DFT results

crystal; space group; case; functional; result; expt.
ScInN₂; P4/mmm; V(Sc)⁰, 32-atom simulation cell; PBE0; "calculated largest gap near E_F 1.254 eV; calculated HOMO-LUMO energy gap ΔE_HL 0.000 eV; net spin magnetization integrated over the cell 1 Bohr magnetons; largest single-site spin moment (m_max) 0.170 Bohr magnetons"; -
InGaN₂; Pmc2₁; -; HSE06@PBE; "calculated largest gap near E_F 1.561 eV; calculated HOMO-LUMO energy gap ΔE_HL 1.561 eV"; In0.5Ga0.5N (alloy, wurtzite, P63mc): band gap = 1.75 eV (film, 295 K, optical absorption)
WMoSe₂S₂; P3m1; -; DFT (PBEsol); "calculated largest gap near E_F 0.574 eV; calculated HOMO-LUMO energy gap ΔE_HL 0.574 eV"; WMoSe2S2 (alloy, P63/mmc): optical gap = 1.74 eV (nanostructure, UV-Vis absorbance)
GeSi₅N₈; Pm; In(Si) (site 1 of 5), site fraction 1/10; HSE06 hybrid DFT; "calculated largest gap near E_F 4.366 eV; calculated HOMO-LUMO energy gap ΔE_HL 0.000 eV; net spin magnetization integrated over the cell 1 Bohr magnetons; largest single-site spin moment (m_max) 0.288 Bohr magnetons"; -
Zn₆SSe₅; P1; S(Zn)⁰ (site 3 of 6), 24-atom simulation cell; HSE06@PBE; "calculated largest gap near E_F 1.440 eV; calculated HOMO-LUMO energy gap ΔE_HL 1.440 eV"; -
W₂SSe₃; P3m1; -; HSE06 hybrid DFT; "calculated largest gap near E_F 1.329 eV; calculated HOMO-LUMO energy gap ΔE_HL 1.329 eV"; -
Cd₃Zn₂S₅; Cm; Mg(Cd) (site 2 of 3), site fraction 1/9; PBE0@PBE; "calculated largest gap near E_F 3.118 eV; calculated HOMO-LUMO energy gap ΔE_HL 3.118 eV"; -
Zn₃CdSn₂O₈; Pm; -; rev-vdW-DF2; "calculated largest gap near E_F 0.749 eV; calculated HOMO-LUMO energy gap ΔE_HL 0.749 eV"; -
ThOSe; P4/nmm; Hᵢ⁰, 24-atom simulation cell; mBJ; "calculated largest gap near E_F 1.558 eV; calculated HOMO-LUMO energy gap ΔE_HL 0.000 eV"; undoped ThOSe (P4/nmm): band gap = 1.65 eV (single crystal, single-crystal optical absorption)
NaLiAl₂Se₄; C222₁; Fᵢ⁰, 32-atom simulation cell; WC; "calculated largest gap near E_F 2.527 eV; calculated HOMO-LUMO energy gap ΔE_HL 0.000 eV"; -
RbLaS₂; R3̄m; V(La)⁰, 28-atom simulation cell; PBE0; "calculated largest gap near E_F 2.361 eV; calculated HOMO-LUMO energy gap ΔE_HL 1.710 eV; net spin magnetization integrated over the cell 3 Bohr magnetons; largest single-site spin moment (m_max) 0.342 Bohr magnetons"; RbLaS2 (R-3m): band gap = 3.84 eV (doped, band edge in photoluminescence excitation)
BaCaGa4O8; Imm2; neutral H interstitial, 28-atom cell; DFT (PBEsol); "calculated largest gap near E_F 2.940 eV; calculated HOMO-LUMO energy gap ΔE_HL 0.000 eV"; -